DFT results

PbGe2Br6 (space group C2/m)
functional: hybrid DFT (HSE06)
theoretical electronic band gap: 4.02 eV

Ti3Ir2Si3 (space group P-62m), at the lattice parameters of Ti3Ir2Ge3
functional: hybrid DFT (HSE06)
theoretical electronic band gap: 0.00 eV

MgRu2Ge2 (space group I4/mmm)
functional: HISS
theoretical electronic band gap: 0.00 eV

RbK2TeH (space group P4/mmm)
functional: r²SCAN0+SOC
theoretical electronic band gap: 4.24 eV

YbPt2Si2 (space group I4/mmm)
functional: DFT (PBEsol)
remark: 4f levels left out
theoretical electronic band gap: 0.00 eV

CdZn3S4 (space group R3m), at 0.5 GPa
functional: hybrid DFT (HSE06)
theoretical electronic band gap: 2.68 eV
measured: Cd0.25Zn0.75S (alloy, P63mc): band gap 3.2 eV (film, optical absorption)

lead hafnium oxide (space group P21/m)
functional: TPSSh
theoretical electronic band gap: 3.08 eV
measured: PbHfO3 (perovskite, Pbam): band gap 3.4 eV (optical measurement)

ZrAuGa (space group F-43m)
functional: DFT (LDA)
theoretical electronic band gap: 0.61 eV

Li2InBS4 (space group I-4)
functional: HSE12s+SOC
theoretical electronic band gap: 4.15 eV

face-centered cubic platinum, biaxial ε∥ = +1.5%, (111) plane
functional: hybrid DFT (HSE06)
theoretical electronic band gap: 0.00 eV
measured: unstrained Pt (Fm-3m): band gap 0 eV (a metal, no gap)

CrGe2 (space group I4/mmm)
functional: LAK
theoretical electronic band gap: 0.00 eV

Zr4FeNi (space group I422)
functional: hybrid DFT (HSE06)
theoretical electronic band gap: 0.00 eV

Sb2S2Te (space group R-3m)
functional: HSE06+D3(BJ)
theoretical electronic band gap: 1.18 eV

MgInAl (space group Imma)
functional: HISS
theoretical electronic band gap: 0.00 eV

Sc2PN (space group P4/mmm), at 3 GPa
functional: hybrid DFT (HSE06)
theoretical electronic band gap: 0.00 eV

CaPbCdO2Br2 (space group Cm)
functional: hybrid DFT (HSE06)
theoretical electronic band gap: 3.90 eV

Al3PAs2 (space group Imm2), at 2 gigapascals
functional: MN12-SX
theoretical electronic band gap: 2.17 eV

aluminium nitride (space group P63/mmc)
functional: hybrid DFT (HSE06)
theoretical electronic band gap: 6.32 eV
measured: AlN (hexagonal, P63mc): band gap 5.9 eV (293 K)

CdHg3Zn4S8 (space group P3m1)
functional: B1WC
theoretical electronic band gap: 1.24 eV

r-BN (space group R3m), +1% uniaxial strain along [11-20]
functional: TASK
theoretical electronic band gap: 5.60 eV
measured: unstrained BN (3-layer polytype, R3m): optical gap 5.95 eV (8 K, micro-photoluminescence)

ordered In0.6Ga0.4P0.8As0.2 (space group Imm2)
functional: hybrid DFT (HSE06)
theoretical electronic band gap: 1.34 eV

NbIr3Si4 (space group R3)
functional: optB88-vdW
theoretical electronic band gap: 0.00 eV

OsP4 (space group C2221), on the lattice of FeP4
functional: DFT (r2SCAN)
theoretical electronic band gap: 0.74 eV
measured: unstrained OsP4 (r, CdP4 type, P21/c): band gap 0.4 eV (powder, 300 to 500 K, thermal gap, twice the resistivity activation energy, resistivity vs temperature)

CuPO2 (space group I-42d)
functional: MS0
theoretical electronic band gap: 0.00 eV

Ba2AuP (space group R-3m)
functional: DFT (LDA)
theoretical electronic band gap: 0.60 eV

AuAgIn2O4 (space group P-6m2), at 4 gigapascals
functional: HISS
theoretical electronic band gap: 1.53 eV

Zr2SnS2Se4 (space group P3m1)
functional: DFT (LDA)
theoretical electronic band gap: 0.18 eV

tetragonal silicon(IV) sulfide, biaxial ε∥ = -1.6%, (110) plane
functional: hybrid DFT (HSE06)
theoretical electronic band gap: 4.15 eV

Zn3PdAg (space group C2/c)
functional: hybrid DFT (HSE06)
theoretical electronic band gap: 0.00 eV

GaAl3N3As (space group Cm)
functional: r²SCAN+SOC
theoretical electronic band gap: 0.00 eV

SnSiGe2 (space group Fmm2), +4.5% biaxial strain in the (010) plane, other dimensions held
functional: SOGGA
theoretical electronic band gap: 0.00 eV

TiAuAl (space group P-6m2)
functional: rSCAN
theoretical electronic band gap: 0.00 eV